{"formula": "KAlZr2O6", "sg": "Amm2, No. 38", "xc": "SevenNet-0 (machine-learned potential)", "bulk modulus [GPa]": 61}
{"formula": "Sr2RuSnO6", "sg": "I4/m, No. 87", "xc": "optB88-vdW", "net moment [μB/atom]": 0.20}
{"formula": "Cs4MgAs2Cl12", "sg": "R-3m", "xc": "r2SCAN meta-GGA", "calculated band gap [eV]": 3.48}
{"formula": "BiSb3SeTe5", "sg": "R3m, No. 160", "case": "uniaxial [1-100] strain of -1.5%", "xc": "PBE+D3(BJ)", "mean transverse strain [%]": 0.509}
{"formula": "STO", "sg": "Amm2, No. 38", "experiment": "SrTiO3 (Pm-3m): volume 11.91 Å³/atom (diffraction)", "xc": "DFT (PBEsol)", "volume [Å³/atom]": 11.8}
{"formula": "Zn2In2O5", "case": "2D form", "xc": "HSE06@PBE", "calculated smallest direct gap [eV]": 2.942}
{"formula": "Mg2CrB6", "sg": "P6/mmm, No. 191", "xc": "WC", "net moment [μB/atom]": 0.15}
{"formula": "ZrSn2S6", "sg": "C2/m, No. 12", "case": "-0.75% equibiaxial strain in (001)", "xc": "HSE06@PBE", "calculated smallest direct gap [eV]": 2.112}
{"formula": "dimanganese phosphide", "sg": "P-62m, No. 189", "case": "FM spin arrangement", "experiment": "Mn2P (hexagonal, P-62m): ordered moment 1.68 μB (for Mn, 4.2 K, Mn II site)", "xc": "DFT-LDA", "remark": "doubtful: it relaxed to a cell whose proportions differ from the given one's by over 8%", "density of states within about 0.2 eV of the Fermi level [states/eV per atom]": 1.069, "spin polarisation near the Fermi level [%]": -14.13, "largest spin moment on one atom [μB]": 1.784}
{"formula": "3C-silver", "case": "at 9 gigapascals", "experiment": "Ag (Fm-3m) at ambient pressure: volume 16.87 Å³/atom (diffraction)", "xc": "SCC-DFTB (tight binding)", "volume [Å³/atom]": 17.9}
{"formula": "SnSi5C6", "sg": "P3m1", "case": "+2.4% biaxial strain in the (0001) plane", "xc": "DFT (PBE)", "calculated smallest direct gap [eV]": 2.605}
{"formula": "Au7Ag3Sn2Bi3", "sg": "P3m1, No. 156", "case": "at 1.5 gigapascals", "xc": "optB88-vdW", "density of states within about 0.4 eV of the Fermi level [states/eV per atom]": 0.348}
{"formula": "PtCuOSe", "sg": "R3m, No. 160", "xc": "optB86b-vdW", "density of states within about 0.2 eV of the Fermi level [states/eV per atom]": 0.661, "mean Fermi velocity [10⁵ m/s]": 3.765}
{"formula": "MnFePtCo", "sg": "Pmmm, No. 47", "case": "+1% equibiaxial strain in (100)", "xc": "DFT (PBEsol)", "net moment [μB/atom]": 0.00}
{"formula": "NiAuSn8", "sg": "C222, No. 21", "case": "+2% equibiaxial strain in (001)", "xc": "DFT (PBE)", "density of states within about 0.2 eV of the Fermi level [states/eV per atom]": 0.479, "mean in-plane stress, positive in tension [GPa]": 1.739}
{"formula": "olivine LiCdPO4", "case": "uniaxial [100] strain of -0.75%", "xc": "DFT (PBEsol)", "mean electron mass [m_e]": 0.44}
{"formula": "Ti2V3MoN6", "sg": "P3m1", "case": "at 5 GPa", "xc": "DFT (PBE)", "lattice constant a [Å]": 2.930, "lattice constant c [Å]": 14.67, "density [g/cm³]": 6.523, "mean distance to the nearest neighbour [Å]": 2.069, "shortest distance from V to its first shell of neighbours [Å]": 2.023, "longest distance from V to its first shell of neighbours [Å]": 2.098}
{"formula": "ZrMoC2", "sg": "P4/mmm, No. 123", "case": "uniaxial [001] strain of +2.25%", "xc": "DFT-LDA", "density of states within about 0.2 eV of the Fermi level [states/eV per atom]": 0.432, "mean Fermi velocity [10⁵ m/s]": 6.141}
{"formula": "CuGaBSe4", "sg": "I-4", "xc": "DFT (PBE)", "energy of formation [eV/atom]": -0.26}
{"formula": "Al3P2As", "sg": "Imm2, No. 44", "xc": "r2SCAN meta-GGA", "shear modulus (Hill average) [GPa]": 49.38, "Young's modulus (Hill average) [GPa]": 124.2, "Poisson's ratio (Hill average)": 0.258, "Vickers hardness (empirical estimate) [GPa]": 7.457, "longitudinal speed of sound in a polycrystal [km/s]": 7.311}
{"formula": "Sr2SnZrO6", "sg": "P4/mmm, No. 123", "case": "at 9 gigapascals", "xc": "DFT (PBEsol)", "volume [Å³/atom]": 13.0}
{"formula": "Nb2O5", "sg": "P2/m", "case": "-3% uniaxial strain along [010]", "experiment": "unstrained Nb2O5 (monoclinic, P2/m): band gap 3.1 eV (powder, diffuse reflectance spectroscopy)", "xc": "GLLB-SC", "calculated band gap [eV]": 4.11}
{"formula": "Ti2CGe MAX phase", "case": "-2.25% strain along [0001], no Poisson relaxation", "xc": "DFT (PBEsol)", "mean distance to the nearest neighbour [Å]": 2.243, "shortest distance from Ti to its first shell of neighbours [Å]": 2.098, "longest distance from Ti to its first shell of neighbours [Å]": 2.098}
{"formula": "vacancy-ordered double perovskite cesium hexachlorotitanate", "xc": "MACE-MPA-0 (machine-learned potential)", "shear modulus (Hill average) [GPa]": 4.28, "Young's modulus (Hill average) [GPa]": 10.71, "elastic constant C11 [GPa]": 11.84, "elastic constant C12 [GPa]": 4.81, "elastic constant C44 [GPa]": 4.89, "Poisson's ratio (Hill average)": 0.250}
{"formula": "AlCo", "sg": "Pm-3m, No. 221", "case": "at the lattice parameters of SiCo", "xc": "DFT-LDA", "remark": "doubtful", "mean Fermi velocity [10⁵ m/s]": 3.261}
{"formula": "VN", "sg": "I4/mmm", "case": "on the lattice of CrN", "xc": "DFT (PBE)", "net moment [μB/atom]": 0.00}
{"formula": "MgMnO2", "sg": "P4/mmm", "xc": "PET-OMat-S (machine-learned potential)", "remark": "not the ground state", "lowest optical phonon at the zone centre (negative if imaginary) [cm⁻¹]": -230.5}
{"formula": "YBaCuFeO5", "sg": "P4mm, No. 99", "case": "-2.4% equibiaxial strain in (001)", "experiment": "unstrained YBaCuFeO5 (P4mm): a = 3.871, c = 7.663 Å (powder XRD)", "xc": "DFT (PBEsol)", "lattice constant a [Å]": 3.763, "lattice constant c [Å]": 7.796, "density [g/cm³]": 6.402, "mean distance to the nearest neighbour [Å]": 2.031, "shortest distance from O to its first shell of neighbours [Å]": 1.846, "longest distance from O to its first shell of neighbours [Å]": 1.935}
{"formula": "HfZrN", "sg": "Cmmm, No. 65", "xc": "TPSS", "density of states within about 0.2 eV of the Fermi level [states/eV per atom]": 0.447}
{"formula": "rutile hafnia", "experiment": "HfO2 (phase not stated): formation enthalpy -271.5 kcal/mol (298 K)", "xc": "DFT (PBE)", "energy of formation [eV/atom]": -3.55}
{"formula": "ordered AlP0.2As0.8", "sg": "R3m, No. 160", "case": "+1% equibiaxial strain in (0001)", "xc": "vdW-DF-cx", "mean electron mass [m_e]": 0.33}
{"formula": "1T-platinum diselenide", "sg": "P-3m1, No. 164", "xc": "rev-vdW-DF2", "density of states within about 0.2 eV of the Fermi level [states/eV per atom]": 0.284, "mean Fermi velocity [10⁵ m/s]": 4.321}